{"compound": "thallium iodide (TlI)", "space_group": "P6_3/mmc", "method": "rev-vdW-DF2", "E_form [eV/atom]": -0.76, "experiment": "TlI (Cmcm): formation enthalpy = -29.7 kcal/mol (298 K)"}
{"compound": "vanadium aluminum oxide (VAl3O6)", "space_group": "R3", "system": "-2% isotropic strain within the (0001) plane", "method": "PBEsol", "magnetic moment per atom [μ_B/atom]": 0.20}
{"compound": "intermetallic Hf2Nb3", "space_group": "Fmmm", "method": "PET-OMat-S (machine-learned potential)", "V/N [Å³ per atom]": 19.8}
{"compound": "bcc antimony", "method": "PBE", "bulk modulus B [GPa]": 61, "experiment": "Sb (R-3m): bulk modulus = 38.3 GPa (298 K, isothermal)"}
{"compound": "alpha-ThSi2-type calcium disilicide", "method": "PBEsol+D3(BJ)", "V/N [Å³ per atom]": 19.2, "experiment": "CaSi2 (P-3m1): volume = 22.25 Å³/atom (diffraction)"}
{"compound": "cadmium iron oxide (CdFeO2)", "space_group": "P4/mmm", "method": "r2SCAN+rVV10", "remark": "doubtful: it includes the strain energy of another functional's geometry", "E_form [eV/atom]": -1.20}
{"compound": "tetrataenite (FeNi)", "system": "biaxially strained by +2% in the (001) plane, cell otherwise fixed", "method": "PBEsol", "density of states within about 0.2 eV of the Fermi energy [states/eV per atom]": 0.651, "average band velocity magnitude at EF [10⁵ m/s]": 4.534, "near-EF spin polarization [%]": -47.10, "maximum site-projected spin moment [Bohr magnetons]": 2.633, "average in-plane stress (σxx + σyy)/2 (tensile > 0) [GPa]": 8.461, "experiment": "unstrained Fe0.5Ni0.5 (alloy, Fm-3m): ordered moment = 2.54 μB (single crystal, for Fe, 300 K, disordered, neutron scattering)"}
{"compound": "NaAsSe2", "space_group": "R-3m", "method": "r2SCAN", "V/N [Å³ per atom]": 23.1, "experiment": "NaAsSe2 (Pc): volume = 25.47 Å³/atom (100 K, diffraction)"}
{"compound": "barium zirconium silicate (BaZrSi3O9)", "space_group": "P-6c2", "system": "-1.5% isotropic strain within the (0001) plane", "method": "PBE", "cell parameter a [Å]": 6.744, "cell length c [Å]": 10.27, "ρ_calc [g/cc]": 3.750, "mean nearest-neighbour distance [Å]": 1.746, "minimum first-shell distance around O [Å]": 1.625, "distance from O to its farthest first-shell neighbor [Å]": 1.653, "experiment": "unstrained BaZrSi3O9 (bazirite, P-6c2): a = 6.755, c = 9.98 Å (synthetic), density = 3.85 g/cm³ (synthetic)"}
{"compound": "Bi6Te5Se", "space_group": "P3m1", "system": "biaxially strained by -3% in the (0001) plane, cell otherwise fixed", "method": "PBE+D3", "remark": "doubtful: the k-points may have missed a band edge, or a crossing of bands", "theoretical band-gap energy [eV]": 0.17}
{"compound": "strontium magnesium tungstate (Sr2MgWO6)", "space_group": "I4/m", "system": "biaxially strained by -3.6% in the (001) plane, cell otherwise fixed", "method": "PBE", "theoretical band-gap energy [eV]": 3.17, "experiment": "unstrained Sr2MgWO6 (I4/m): optical gap = 3.6 eV (onset of absorption, approximate)"}
{"compound": "aluminum vanadate (AlVO4)", "space_group": "I-4m2", "system": "biaxially strained by +1% in the (100) plane, cell otherwise fixed", "method": "PBE", "hole effective mass mh* harmonically averaged over directions [mₑ]": 2.033, "strain energy per atom [meV/atom]": 2.183, "average in-plane stress (σxx + σyy)/2 (tensile > 0) [GPa]": 3.763}
{"compound": "aluminum gallium phosphide (AlGa3P4)", "space_group": "P-43m", "system": "constrained to the AlIn3P4 lattice", "method": "PET-OMat-S (machine-learned potential)", "remark": "without LO-TO splitting", "highest phonon wavenumber at q = 0 (without LO–TO splitting) [cm⁻¹]": 328}
{"compound": "Pb3Hf2SnO9", "space_group": "Pm", "system": "on the lattice of Pb3Ti2SnO9", "method": "r2SCAN", "remark": "doubtful", "electron effective mass [mₑ]": 0.33}
{"compound": "MoSeTe", "space_group": "P6_3mc", "method": "rev-vdW-DF2", "bulk modulus B [GPa]": 44}
{"compound": "RbO3Cl", "space_group": "R3m", "system": "under uniaxial strain of +1.6% in the [1-100] direction", "method": "PBE", "remark": "doubtful", "cell length c [Å]": 9.049, "experiment": "unstrained RbO3Cl (R3m): a = 6.089, c = 8.174 Å"}
{"compound": "Zn2SSe", "space_group": "P-4m2", "system": "under uniaxial strain of +2.4% in the [001] direction", "method": "PBE0@PBE", "theoretical minimum direct energy gap [eV]": 3.178}
{"compound": "silver antimonide (Ag3Sb)", "space_group": "Pmm2", "system": "under uniaxial strain of -0.8% in the [100] direction", "method": "r2SCAN", "cell parameter a [Å]": 3.164, "unit-cell edge length b [Å]": 4.727, "cell length c [Å]": 5.255, "ρ_calc [g/cc]": 9.411, "mean nearest-neighbour distance [Å]": 2.924, "minimum first-shell distance around Sb [Å]": 2.965, "experiment": "Ag3Sb (Pmm2): a = 2.979, b = 4.813, c = 5.215 Å (diffraction, on the paper's own axes); unstrained Ag3Sb (dyscrasite, Pmm2): density = 9.74 g/cm³"}
{"compound": "double perovskite Ba2CaTeO6", "method": "PET-OMat-S (machine-learned potential)", "V/N [Å³ per atom]": 15.4}
{"compound": "body-centered cubic sodium", "method": "r2SCAN", "elastic constant C44 [GPa]": 6.27, "Voigt-Reuss-Hill Poisson ratio ν_VRH": 0.335, "experiment": "C44 = 4.2 GPa (cubic, single crystal, 298 K, adiabatic), Poisson's ratio = 0.342 (bcc)"}
{"compound": "TiTaO4", "space_group": "Cmmm", "method": "r2SCAN", "magnetic moment per atom [μ_B/atom]": 0.14}
{"compound": "cadmium aluminum oxide (Cd3Al2O6)", "space_group": "R3m", "method": "MACE-MPA-0 (machine-learned potential)", "elastic constant C44 [GPa]": 9.64}
{"compound": "mercury aluminum telluride (HgAl2Te4)", "space_group": "I-4", "system": "at 2 GPa", "method": "HSE06", "theoretical minimum direct energy gap [eV]": 2.148}
{"compound": "HfSnSi2O8", "space_group": "Immm", "method": "MACE-MPA-0 (machine-learned potential)", "wavenumber of the lowest-lying optical phonon at the Brillouin zone centre (negative if imaginary) [cm⁻¹]": 68.28}
{"compound": "titanium disulfide (TiS2)", "space_group": "P-3m1", "system": "+1.5% isotropic strain within the (0001) plane", "method": "LDA", "V/N [Å³ per atom]": 17.7, "experiment": "unstrained TiS2 (P-3m1): volume = 19.14 Å³/atom (diffraction)"}
{"compound": "yttrium scandium indium nitride (YSc6InN8)", "space_group": "Pmm2", "method": "MACE-MPA-0 (machine-learned potential)", "wavenumber of the lowest-lying optical phonon at the Brillouin zone centre (negative if imaginary) [cm⁻¹]": 90.13}
{"compound": "WMo3Se4Te4", "space_group": "P-6m2", "system": "+1% isotropic strain within the (0001) plane", "method": "rev-vdW-DF2", "V/N [Å³ per atom]": 23.2}
{"compound": "indium gallium aluminum antimonide (InGa2AlSb4)", "space_group": "Cm", "system": "at 6 GPa", "method": "PET-OMat-S (machine-learned potential)", "V/N [Å³ per atom]": 28.4}
{"compound": "intermetallic InAl3", "space_group": "P-6m2", "method": "PET-MAD-S 1.6 (machine-learned potential)", "E_form [eV/atom]": 0.15}
{"compound": "yttrium silver silicide (YAgSi)", "space_group": "P-62m", "method": "PBE", "V/N [Å³ per atom]": 20.2}
{"compound": "silver titanium sulfide (AgTiS2)", "space_group": "R3m", "system": "constrained to the AgZrS2 lattice", "method": "PBE", "remark": "doubtful", "density of states within about 0.2 eV of the Fermi energy [states/eV per atom]": 0.584, "near-EF spin polarization [%]": 50.18}
{"compound": "NbSiCSn", "space_group": "P3m1", "method": "rev-vdW-DF2", "E_form [eV/atom]": 0.45}